Calculated properties

DFT (LDA) predicts that PbGeO2 in P4/nmm has an atomic volume of 16 A^3/atom.
PET-OMAD-S (machine-learned potential) predicts that orthorhombic Ge2C in Imma, orthorhombic has an atomic volume of 15 A^3/atom.
AM05 gives alpha-MnSO4 (spin polarization neglected) an atomic volume of 10 A^3/atom. When MnSO4 (Cmcm) is measured, the volume is 12.09 Å³/atom (diffraction).
PBE+D3(BJ) predicts that rhombohedral ZrSeTe in R3m, rhombohedral has an atomic volume of 27 A^3/atom.
DFT-PBEsol predicts that tetragonal TaRuCoAl intermetallic in P4mm, tetragonal has an atomic volume of 14 A^3/atom.
DFT-PBE gives rhombohedral Y2CrNi5 intermetallic in R3m, rhombohedral an atomic volume of 15 A^3/atom.
PET-OMat-S (machine-learned potential) predicts that monoclinic In4Ga2P3As3 in Cm, monoclinic (+1% strain applied along the [001] axis) has an atomic volume of 26 A^3/atom.
PBE+D4+U gives tetragonal Cd3S2Se in I-4m2, tetragonal an atomic volume of 26 A^3/atom.
PET-OMat-S (machine-learned potential) gives tetragonal BaCu3Ga4 intermetallic in P4/mmm, tetragonal (+1% (001) biaxial strain) an atomic volume of 20 A^3/atom.
PET-MAD-S 1.6+D3(BJ) (machine-learned potential) gives tetragonal niobium arsenide NbAs in I41md, tetragonal an atomic volume of 17 A^3/atom. Experiment gives NbAs (I41md) a volume of 17.39 Å³/atom (diffraction).
DFT-PBE gives orthorhombic MgHgCu intermetallic in Imma, orthorhombic an atomic volume of 19 A^3/atom.
DFT-PBE gives monoclinic zirconium titanium platinum silicide Zr2TiPtSi4 in Pm, monoclinic an atomic volume of 16 A^3/atom.
DFT-PBEsol predicts that tetragonal copper zinc sulfide Cu3Zn2S5 in I4/mmm, tetragonal has an atomic volume of 15 A^3/atom.
DFT-PBEsol gives tetragonal Be12Ni intermetallic in I4/mmm, tetragonal an atomic volume of 8 A^3/atom.
DFT-r2SCAN predicts that orthorhombic titanium vanadium germanide TiVGe2 in Pmm2, orthorhombic has an atomic volume of 15 A^3/atom.
DFT-PBE gives GePb3C3Sn in Pm (+2% biaxial strain in the (100) plane) an atomic volume of 23 A^3/atom.
PET-MAD-S 1.6 (machine-learned potential) predicts that tetragonal copper oxide CuO in P42/mmc, tetragonal has an atomic volume of 11 A^3/atom. In experiments on CuO (C2/c), the volume is 10.13 Å³/atom (diffraction).
SevenNet-0 (machine-learned potential) predicts that rhombohedral Sb2FeGaO6 in R3, rhombohedral (-3% (0001) biaxial strain) has an atomic volume of 12 A^3/atom.
DFT-PBEsol predicts that monoclinic Ga2Al3Sb2As3 in Cm, monoclinic has an atomic volume of 25 A^3/atom.
DFT-r2SCAN gives rhombohedral tin silicide SnSi4 in R3m, rhombohedral (+0.75% (0001) biaxial strain) an atomic volume of 23 A^3/atom.
DFT-PBE gives tetragonal barium tin titanium oxide Ba2SnTiO6 in P4/mmm, tetragonal (-2% (001) biaxial strain) an atomic volume of 14 A^3/atom.
DFT (LDA) predicts that trigonal lead mercury sulfide PbHgS2 in P3m1, trigonal has an atomic volume of 29 A^3/atom.
MACE-MPA-0 (machine-learned potential) gives the indium nitride InN (+3% (0001) biaxial strain) an atomic volume of 17 A^3/atom. Experiment gives unstrained InN (P63mc) a volume of 15.39 Å³/atom (diffraction).
rigid-ion Morse (force field) gives tetragonal Ba6SiGeO10 in I-42m, tetragonal an atomic volume of 17 A^3/atom.